First-principles data

SevenNet-0 (machine-learned potential) predicts that CdLa2S4 (Fd-3m) has a mean atomic volume of 29.5 A^3/atom.
PET-OMat-S (machine-learned potential) gives uranium disilicide (USi2) (P6/mmm) (remark: doubtful: it relaxed to a cell whose proportions differ from the given one's by over 8%) a mean atomic volume of 16.6 A^3/atom. In experiments on USi2 (I41/amd), the volume is 18.14 Å³/atom (diffraction).
OFR2 gives PbInScCl6 (P312) (+1% uniaxial strain along [0001]) a mean atomic volume of 30.3 A^3/atom.
PET-OMat-S (machine-learned potential) predicts that Zn4SSeTe2 (C2/m) has a mean atomic volume of 21.1 A^3/atom.
PBEsol predicts that Ru4IrCoSi2 (P-4m2) has a mean atomic volume of 13.0 A^3/atom.
r2SCAN+rVV10 gives Cr2OSBr2 (Pmmn) (at 1 GPa) a mean atomic volume of 19.6 A^3/atom.
PET-OMat-S (machine-learned potential) gives GaInNi12Fe2 (I4/mmm) a mean atomic volume of 11.6 A^3/atom.
r2SCAN predicts that Cu3AgPb2S4Se2 (P1) has a mean atomic volume of 23.2 A^3/atom.